Simulation summary

Compound  Symmetry  System  observed  Method  Remark  Result
C15 YAl2  -  biaxial ε∥ = +0.5%, (001) plane  -  DFT (PBE)  -  electronic density of states near the Fermi level (within about 0.2 eV) 0.592 states/eV per atom; strain energy 0.576 meV atom⁻¹; average in-plane stress (tensile positive) 0.945 GPa
ZnV2O4  I41/amd  -  a = 5.953, c = 8.374 Å (1.8 K, neutron powder diffraction); ZnV2O4 (Fd-3m): density = 5100 kg/m³  DFT (PBEsol)  -  lattice parameter a 5.848 Å; cell length c 8.394 Å; mass per unit volume 5.350 g/cm³; average nearest-neighbor distance 1.953 Å
CoAl2  P-3m1  -  -  EAM (force field)  doubtful: it relaxed to a cell whose proportions differ from the given one's by over 8%  elastic modulus C44 41.32 GPa; Hill-averaged Poisson ratio 0.298; speed of sound (longitudinal, polycrystalline) 5.960 km/s; transverse acoustic velocity vT in polycrystalline form 3.197 km/s; elastic Debye temperature θD 434.6 K
ordered GeS0.5Se0.5  Pmn2_1  (010) biaxial strain, ε∥ = +3%, ε⊥ = 0  -  rev-vdW-DF2  -  average nearest-neighbor distance 2.506 Å; smallest first-neighbour distance of germanium 2.435 Å; d_max from Ge to its first coordination shell 2.615 Å
Mg2AsI  R3m  +3% biaxial strain in the (0001) plane, other dimensions held  -  DFT (LDA)  -  lowest zone-center optical phonon frequency (negative if imaginary) 38.04 1/cm
Zn2SbBr  R3m  -  -  PBE+D3(BJ)  without LO-TO splitting  ω_max(Γ) 224 1/cm
ordered In0.5Ga0.5Se  P-3m1  -  -  DFT (LDA)  -  directional harmonic mean hole mass ⟨1/mh*⟩⁻¹ 0.115 m_e
BiSeBr  Pnma  uniaxial [100] strain of -0.8%  unstrained BiSeBr (Pnma): optical gap = 1.54 eV (light polarised E perpendicular to c)  HSE06@PBE  -  calculated band gap 2.1 eV
SrCu2O2  I4_1/amd  biaxial ε∥ = +1.6%, (001) plane  SrCu2O2 (I41/amd): band gap = 3.2 eV (p-type)  GLLB-SC  -  calculated lowest direct band-gap energy E_dir 3.355 eV
La2Ni2GaAs  Imm2  +0.5% biaxial strain in the (001) plane  -  SevenNet-0 (machine-learned potential)  -  strain energy 0.207 meV atom⁻¹; average in-plane stress (tensile positive) 0.323 GPa
ordered Ge0.75Si0.25  P-6m2  uniaxial [0001] strain of +2%  -  DFT (r2SCAN)  -  strain energy 4.694 meV atom⁻¹; uniaxial tensile stress (negative in compression) 3.551 GPa
Mg2TiSn3O10  Cm  biaxial ε∥ = +1.5%, (001) plane  -  DFT (LDA)  -  average volume per atom 13 Å3/atom
MoVP2I2  P-6m2  at 1.5 GPa  -  HSEsol  doubtful  magnetic moment per atom 0.5 Bohr magnetons per atom
HfSSe  -  isolated sheet, uniaxial Δa/a0 = -1.6%, with a the shortest lattice vector  -  hybrid DFT (HSE06)  -  calculated lowest direct band-gap energy E_dir 1.255 eV
GaB2AsSb2  Imm2  -  -  DFT (PBEsol)  -  lowest zone-center optical phonon frequency (negative if imaginary) 86.11 1/cm
LaPd5  P6/mmm  +1.5% biaxial strain in the (0001) plane  -  DFT (PBE)  -  electronic density of states near the Fermi level (within about 0.2 eV) 0.876 states/eV per atom; average in-plane stress (tensile positive) 2.814 GPa
Nd2CuO4  I4/mmm  -  volume = 13.53 Å³/atom (diffraction)  MACE-MPA-0 (machine-learned potential)  -  average volume per atom 14 Å3/atom
Ta3NbO10  Pm  -  -  LDA+U  doubtful  directional harmonic mean hole mass ⟨1/mh*⟩⁻¹ 4.667 m_e
Au4InSn  R3  -  -  DFT (r2SCAN)  -  electronic density of states near the Fermi level (within about 0.2 eV) 0.300 states/eV per atom
GaAl2  I4/mmm  -  -  PBE+D3  -  average volume per atom 17 Å3/atom
HgSbTe2  P-6m2  -  -  RPBE  -  calculated band gap 0.0 eV
Ga3P2N  Cc  [010] axis strained by -2.4%, remaining dimensions unchanged  -  DFT (PBE)  -  average nearest-neighbor distance 2.106 Å; smallest first-neighbour distance of phosphorus 2.326 Å; d_max from P to its first coordination shell 2.401 Å
SnCdZn2O4  Pm  -  -  DFT (PBEsol)  -  mass per unit volume 6.419 g/cm³; average nearest-neighbor distance 2.028 Å; lattice parameter a 5.563 Å; unit-cell edge length b 3.394 Å; cell length c 5.871 Å; lattice angle β of the conventional cell 96.44 degrees
BaTiSi3O9  P-6c2  -  volume = 13.31 Å³/atom (diffraction)  PET-OMat-S (machine-learned potential)  -  average volume per atom 14 Å3/atom
Ni3Co4  I4/mmm  -  -  DFT (PBEsol)  -  electronic density of states near the Fermi level (within about 0.2 eV) 1.119 states/eV per atom; DOS spin polarization near EF -72.65 %; maximum local spin moment 1.623 μ_B
ordered Mo0.5W0.5Co2  P-6m2  -  -  EAM (force field)  without LO-TO splitting  ω_max(Γ) 413 1/cm
TiGe  R-3m  -  -  PET-MAD-S 1.6 (machine-learned potential)  -  ΔHf -0.3 eV atom⁻¹
In2Ga6Te3Se5  P3m1  at 2 gigapascals  -  HSE06@PBE  -  calculated band gap 1.0 eV
cubic AgTaO3  -  -  -  DFT (PBE)  -  calculated lowest direct band-gap energy E_dir 2.266 eV
Co2ZrSnH6  Amm2  spin-polarized, FM  -  DFT (LDA)  -  magnetic moment per atom 0.0 Bohr magnetons per atom
Mg5Zn2O7  Immm  -  -  vdW-DF-cx  -  electron effective mass 0.30 m_e
vacancy-ordered double perovskite Cs2SnCl6  -  biaxial ε∥ = -2%, (001) plane  unstrained Cs2SnCl6 (vacancy-ordered double perovskite, Fm-3m): highest zone-centre phonon = 308 cm⁻¹ (powder, Raman spectroscopy)  PET-OMAD-S+D3(BJ) (machine-learned potential)  without LO-TO splitting  ω_max(Γ) 306 1/cm